GaAl4Sb4As (space group I-4); r2SCAN meta-GGA; volume 27.9 Å³ per atom
SiO2 (space group P42/n); r2SCAN meta-GGA; volume 10.3 Å³ per atom [lab value: SiO2 (P3221): volume = 12.56 Å³/atom (298 K, diffraction)]
TiH2 (space group R-3m); vdW-DF3-opt2; volume 7.1 Å³ per atom [lab value: TiH2 (Fm-3m): volume = 7.25 Å³/atom (diffraction)]
2H-LiNbSe2; r2SCAN+rVV10; volume 18.0 Å³ per atom
LiCaAlBi2 (space group P2/m); HSE06 hybrid DFT; volume 27.8 Å³ per atom
Y3NiRh2 (space group Pnma); r2SCAN meta-GGA; volume 20.9 Å³ per atom
BaSrPdO3 (space group Fddd); r2SCAN+rVV10; volume 16.1 Å³ per atom
SmNi2As2 (space group I4/mmm); r2SCAN+rVV10; volume 16.1 Å³ per atom
Nd2GeSe (space group P4/mmm); r2SCAN+rVV10; volume 27.1 Å³ per atom
K6O (space group P-3m1); r2SCAN meta-GGA; volume 48.9 Å³ per atom
NaAgSiS3 (space group Cc); revTPSS; volume 22.9 Å³ per atom
TiPd3 (space group P6_3/mmc); DFT (PBEsol); volume 14.5 Å³ per atom [lab value: TiPd3 (Pm-3m): volume = 13.94 Å³/atom (diffraction)]
orthorhombic Y2W3O12; r2SCAN meta-GGA; volume 21.1 Å³ per atom
LiGeNbO5 (space group Pnma); r2SCAN+rVV10; volume 12.1 Å³ per atom [lab value: volume = 12.18 Å³/atom (diffraction)]
SrFe2O4 (space group P2_1/c); r2SCAN meta-GGA; volume 14.0 Å³ per atom [lab value: volume = 14.32 Å³/atom (diffraction)]
TiO2 (space group Pbcn); HSE06 hybrid DFT; volume 10.2 Å³ per atom [lab value: TiO2 (P42/mnm): volume = 10.39 Å³/atom (300 K, diffraction)]